Simulation summary

| Compound | Symmetry | System | Method | Remark | Result | experiment |
|---|---|---|---|---|---|---|
| ordered KSnP₀.₅Sb₀.₅ | P3m1 | with the lattice vectors of Rb₂Sn₂PSb | MS2 | doubtful: the gap is so narrow that the bands may be crossed or inverted | calculated smallest direct gap 0.125 eV | - |
| Ca₃CoC₄ | C2/m | - | PBEsol | - | volume 15 Å³ per atom | - |
| K₂NaSbS₂Se₂ | Fmm2 | - | r2SCAN | - | density 3.226 g/cm³; mean distance to the nearest neighbour 2.673 Å; lattice constant a 11.19 Å; lattice constant b 11.26 Å; lattice constant c 7.272 Å; mean distance from Na to its 6 nearest neighbours 3.154 Å | - |
| Sr₃VAsO₈ | R3m | - | SevenNet-0 (machine-learned potential) | - | volume 15 Å³ per atom | - |
| ScNi4Au | F-43m | +3.6% uniaxial strain along [111] | r2SCAN | - | density of states within about 0.2 eV of the Fermi level 0.956 states/eV per atom; energy relative to the unstrained cell 11.29 meV/atom; uniaxial stress, positive in tension 7.705 GPa | - |
| gallium phosphide | I4mm | - | PBEsol | - | density of states within about 0.2 eV of the Fermi level 0.366 states/eV per atom; mean Fermi velocity 8.460 10⁵ m/s; shear modulus (Hill average) 38.94 GPa; Young's modulus (Hill average) 101.9 GPa; elastic constant C11 155.0 GPa; elastic constant C12 95.30 GPa | GaP (F-43m): shear modulus = 55.3 GPa (isotropic average of measured elastic constants), Young's modulus = 140 GPa |
| PbH₂CdO₂Cl₂ | P3m1 | - | PBEsol | - | elastic Debye temperature 194.1 K | - |
| Heusler MnCo2Si | Fm-3m | +4.5% biaxial strain in the (110) plane, other dimensions held | HSE06 | - | calculated band gap 0.0 eV | unstrained MnCo2Si (full-Heusler, Fm-3m): band gap = 0 eV (metallic, no gap) |